1. Na2IrF6 (sodium hexafluoroiridate(IV)) (space group P-31m): HISS net magnetization 0.1 Bohr magnetons per atom
2. Cr1 Hf1 N4 Ti2 (space group R3m), at a pressure of 4 GPa: OFR2 net magnetization 0.3 Bohr magnetons per atom
3. Mn1 Ni7 (space group Fm-3m): r²SCAN net magnetization 1.1 Bohr magnetons per atom
4. PuSb (space group Pm-3m): PBEsol net magnetization 2.7 Bohr magnetons per atom [expt.: PuSb (Fm-3m): saturation moment per atom = 0.335 μB (magnetization along the easy [100] axis)]
5. Cu1 Dy1 Ge2 Ni1 (space group I-4m2), -1.5% [100] uniaxial strain: PBEsol net magnetization 0.9 Bohr magnetons per atom
6. Ga1 Mn1 Sn1 (space group I4/mmm), alternating spin-up and spin-down (100) planes: optB86b-vdW net magnetization 0.0 Bohr magnetons per atom
7. Al6 Ce1 La1 Mn2 (space group Fm-3m): PBEsol+SOC net magnetization 0.1 Bohr magnetons per atom
8. CuSO4 (copper(II) sulfate) (space group I-4), lattice parameters set to AgSO4 values: revTPSS (remark: doubtful: the cells may be in different spin or electronic states, so their differences needn't come from the stated change) net magnetization 0.0 Bohr magnetons per atom
9. ordered MnSe0.2Te0.8 (space group I-4m2), alternating spin-up and spin-down (110) planes: HSE06 net magnetization 0.0 Bohr magnetons per atom
10. CsRbReO4 (space group I-4): PBEsol net magnetization 0.1 Bohr magnetons per atom
11. Fe1 Ni1 Pd2 (space group P2/m), at a pressure of 4 GPa: revTPSS net magnetization 1.1 Bohr magnetons per atom
12. Fe1 Pd1 S2 (space group P-6m2): HSE06 net magnetization 0.7 Bohr magnetons per atom
13. Mn1 O6 Y2 Zn1 (space group C2/m), alternating spin-up and spin-down (010) planes: HSE06 net magnetization 0.0 Bohr magnetons per atom
14. Er6In2N (space group Fm-3m), on the lattice of La6In2N: r²SCAN net magnetization 1.7 Bohr magnetons per atom
15. Cr1 Ga2 O8 Te1 (space group Cmmm): TM net magnetization 0.2 Bohr magnetons per atom
16. Ni2 Te6 V1 (space group C2/m): HSE12s net magnetization 0.2 Bohr magnetons per atom
17. Co12 La1 (space group I4/mmm): PBEsol net magnetization 1.4 Bohr magnetons per atom
18. Co7 Cu5 (space group P3m1): PBEsol+SOC net magnetization 0.9 Bohr magnetons per atom
19. Mn1 Nd2 Re1 Sn2 (space group P-4m2): r²SCAN (remark: doubtful) net magnetization 1.6 Bohr magnetons per atom
20. C1 Fe2 Ru1 Zn1 (space group P4/mmm), at a pressure of 15 GPa: BLYP net magnetization 0.8 Bohr magnetons per atom
21. B2 CoFe (space group Pm-3m), +3% (110) biaxial strain: LDA net magnetization 2.2 Bohr magnetons per atom [expt.: unstrained CoFe (CuZn type, Pm-3m): saturation moment per atom = 2.35 μB (0 K, ordered state)]
22. Ag1 Fe1 Rh1 (space group P4/nmm): SCAN+rVV10 (remark: not the ground state) net magnetization 1.1 Bohr magnetons per atom
23. Fe13 Ge3 (space group Pm-3m), -1.5% [111] uniaxial strain: PBEsol net magnetization 1.5 Bohr magnetons per atom
24. Cs3 O4 Rb1 Rh1 (space group Cm): PBEsol+SOC net magnetization 0.3 Bohr magnetons per atom